First-principles data

Q: What does r2SCAN+rVV10 give for C₁₂H₂₄CdN₁₀O₁₀ (space group P1̄, No. 2)?
A: The 24 component of the elastic stiffness tensor in Voigt notation is -4.1 GPa, the 25 component of the elastic stiffness tensor in Voigt notation is 2.0 GPa, the 26 component of the elastic stiffness tensor in Voigt notation is -12.1 GPa, the 34 component of the elastic stiffness tensor in Voigt notation is -12.8 GPa, the 35 component of the elastic stiffness tensor in Voigt notation is 5.3 GPa and the 36 component of the elastic stiffness tensor in Voigt notation is -7.5 GPa.

Task: estimate the r2SCAN result for Gd₃BiO₇ (space group P1̄, No. 2).
Answer: 44 component of the elastic stiffness tensor in Voigt notation 70.1 GPa, 55 component of the elastic stiffness tensor in Voigt notation 72.5 GPa, 66 component of the elastic stiffness tensor in Voigt notation 75.4 GPa, 14 component of the elastic stiffness tensor in Voigt notation 2.8 GPa, 15 component of the elastic stiffness tensor in Voigt notation -2.1 GPa and 16 component of the elastic stiffness tensor in Voigt notation -0.3 GPa

Q: What does HSE06 give for C₃₂H₃₀N₄O₄ (space group P1̄, No. 2)?
A: The calculated bandgap is 4.71 eV.

Q: What does r2SCAN give for Ta₅Mn₄Pd (space group P4/mmm, No. 123)?
A: The unscreened free-carrier plasma energy ħω_p is 3.30 eV, the lowest of the three principal unscreened plasma energies is 2.12 eV, the lowest-energy plasmon is 17.25 eV, the solar absorptance α_s (opaque) is 42 %, the daylight transmission at 10 nm thickness is 14 % and the width of the photon-energy range with hyperbolic dispersion is 0.00 eV.

Task: estimate the r2SCAN with spin–orbit coupling result for TlNbOCl₄ (space group C2, No. 5).
Answer: SOC-induced valence-band spin splitting 0.00 meV, magnitude of the conduction-band spin splitting 3 meV and coefficient α of the linear-in-k spin splitting in the conduction band 0.08 eV Å

Q: What does HSE06 give for RbSnMoF₆ (space group Imma, No. 74)?
A: The calculated bandgap is 3.14 eV.

Task: estimate the HSE06 result for NiRh₂Pt (space group P4/mmm, No. 123).
Answer: calculated bandgap 0.00 eV

Task: estimate the r2SCAN result for Y8MgAg2 (space group C2/m).
Answer: J_s 0.019 T and spin polarisation at the Fermi level 13 %

Task: estimate the r2SCAN+rVV10 result for PuIClF (space group R3m, No. 160).
Answer: electron density-of-states effective mass 17 mₑ, effective density of states for electrons at T = 300 K 1.8e+21 cm⁻³, E(next same-spin CB) − E(lowest CB) 0.06 eV, E_CBM(opposite spin) − E_CBM 1.59 eV, m_h* 19 mₑ and hole density-of-states effective mass 10 mₑ

Q: What does r2SCAN give for Np-237 Mossbauer data on CsNpO₂(CO₃) (space group P6₃/mmc, No. 194)?
A: The Np Mössbauer shift δ (w.r.t. NpAl₂) is -17 mm/s.

Q: What does r2SCAN+rVV10 give for RbMnPaSe4 (space group P21/m)?
A: The minimum manganese–selenium bond distance d_min is 2.42 Å, the minimum protactinium–selenium bond distance d_min is 2.78 Å and the minimum rubidium–selenium bond distance d_min is 3.26 Å.

Task: estimate the HSE06 result for Rb₃HoY₂Te₆ (space group C2/m, No. 12) (remark: 4f levels left out).
Answer: calculated bandgap 1.99 eV

Task: estimate the r2SCAN result for Zr4Pd2N (space group Fd-3m).
Answer: V/N 17.4 A^3/atom

Task: estimate the r2SCAN result for Gd₂Zr₂O₇ (space group P2₁/c, No. 14).
Answer: conduction-band effective mass 5.10 mₑ

Q: What does r2SCAN give for BaPtAuAl₅ (space group Imm2, No. 44)?
A: The density of states at the Fermi level with spin-orbit coupling is 0.25 per eV per atom.

Q: What does r2SCAN+U+rVV10 shifted to the HSE06 gap give for Fe₂ScCl₈ (space group Cm, No. 8)?
A: The calculated absorption onset energy minus bandgap is 0.06 eV, the photon energy at which the direct absorption coefficient reaches 10 μm⁻¹ is 1.68 eV, the direct-transition absorption coefficient α(589 nm) is 0.096 per μm and the ideal PCE at 0.5 μm absorber thickness (direct transitions only) is 14.8 %.

Task: estimate the r2SCAN result for Pr₄CuO₇ (space group C2/m, No. 12).
Answer: minimum copper–oxygen bond distance d_min 1.91 Å and minimum praseodymium–oxygen bond distance d_min 2.27 Å

Q: What does r2SCAN give for CuAgAl₂ (space group Cmcm, No. 63)?
A: The average Bader charge of Cu is -1.44 e, the average Bader charge of Ag is -0.61 e and the average Bader charge of Al is 1.02 e.

Q: What does r2SCAN give for Pt₃Bi₂Sb₂ (space group P2₁/c, No. 14)?
A: The density of states at the Fermi level with spin-orbit coupling is 0.38 per eV per atom.

Task: estimate the r2SCAN result for Y₆MgRu₂ (space group Immm, No. 71).
Answer: formation energy per atom -0.25 eV per atom

Q: What does r2SCAN give for Sc₅RhCu₄ (space group P4/mmm, No. 123)?
A: The spectral position of the reflectivity minimum is 460 nm and the reflectivity at the dip is 29 %.

Q: What does r2SCAN give for PtCu₄Au₃ (space group I4/mmm, No. 139)?
A: The number of 5d electrons per platinum atom in filled states is 9.3, the platinum 5d band centre (filled states only, Fermi level at zero) is -2.99 eV, the number of 3d electrons per copper atom in filled states is 9.8, the copper 3d band centre (filled states only, Fermi level at zero) is -2.47 eV, the number of 5d electrons per gold atom in filled states is 9.7 and the gold 5d band centre (filled states only, Fermi level at zero) is -4.89 eV.

Task: estimate the HSE06 result for Ag₂PdSnF₈ (space group P1̄, No. 2).
Answer: calculated bandgap 2.97 eV

Q: What does r2SCAN+rVV10 give for C9H11AlN2 (space group C2/m)?
A: The V/N is 9.6 A^3/atom.
In experiments on C9H11AlN2 (C2/m), the volume is 9.94 Å³/atom (100 K, diffraction).